First-principles data

formula, symmetry, functional, average volume per atom [Å³ per atom], measured
Ge3SnSi2N8, R-3m, r²SCAN, 10, -
hexagonal HgS, No. 186, PBEsol, 25, HgS (F-43m): volume 25.05 Å³/atom (diffraction)
CuPt-ordered Ga0.5Al0.5As, -, r²SCAN, 23, -
hexagonal CdSe, -, Stillinger-Weber (force field), 28, volume 28.05 Å³/atom (diffraction)
rhombohedral ordered In0.5Ga0.5As0.5Sb0.5, No. 160, r²SCAN, 29, -
Hf2TiS6, C2/m, rev-vdW-DF2, 21, -
orthorhombic ordered Sn0.25Si0.5Ge0.25O2, No. 47, MACE-MPA-0 (machine-learned potential), 10, -
monoclinic Pt2HfSe3S2Te, No. 8, PBE+D3(BJ), 22, -
orthorhombic Al3In3P2As4, No. 21, MACE-MPA-0 (machine-learned potential), 25, -
hcp Cu, P63/mmc, PBE, 12, Cu (Fm-3m): volume 11.81 Å³/atom (diffraction)
orthorhombic NiTa2S5, No. 63, PET-MAD-S 1.6+D3(BJ) (machine-learned potential), 20, -
ZrSiO4, I41/amd, PBE, 11, volume 10.88 Å³/atom (diffraction)
tetragonal Bi2O2Te, No. 139, LDA, 19, -
monoclinic BiSbS3, No. 12, PET-OMat-S+D3(BJ) (machine-learned potential), 24, -
cubic TlNaGeF6, No. 216, PET-MAD-S 1.6 (machine-learned potential), 16, -
orthorhombic ordered Ti2Sn0.5Ge0.5O6, No. 21, rigid-ion Morse (force field), 20, -
monoclinic Al5InN6, No. 8, PBE, 11, -
SrAg4Sb2, R-3m, SevenNet-0 (machine-learned potential), 24, "volume 23.19 Å³/atom (295 K, diffraction)"
rutile-type RuO2, -, PBEsol, 10, volume 10.46 Å³/atom (diffraction)
cubic Sn4AuCu3Mg4, No. 215, PET-MAD-S 1.6 (machine-learned potential), 20, -
orthorhombic Re2YGeC, No. 63, PBEsol, 16, -
cubic Na, No. 229, PBE, 36, "volume 37.98 Å³/atom (78 K, diffraction)"
monoclinic Al2GaIn3N6, No. 8, r²SCAN, 13, -
monoclinic ordered In0.375Ga0.375Al0.25As, No. 6, PET-OMat-S (machine-learned potential), 26, -
GeSiSO3, P1, r²SCAN, 17, -
monoclinic GaScAlYN4, No. 8, MACE-MPA-0 (machine-learned potential), 12, -
hexagonal ordered Cs3OI0.5Cl0.5, No. 187, PBE, 42, -
monoclinic CuAl2, No. 10, PBEsol, 14, CuAl2 (I4/mcm): volume 14.96 Å³/atom (diffraction)
NaCl-type NaI, -, PBE, 35, volume 33.90 Å³/atom (diffraction)
InGa2AlP2N2, Pm, MACE-MPA-0 (machine-learned potential), 17, -
hexagonal Cu2La, No. 191, SevenNet-0 (machine-learned potential), 21, volume 20.76 Å³/atom (diffraction)
Hf3Zr2S9Se, Cm, r2SCAN+D3(BJ), 23, -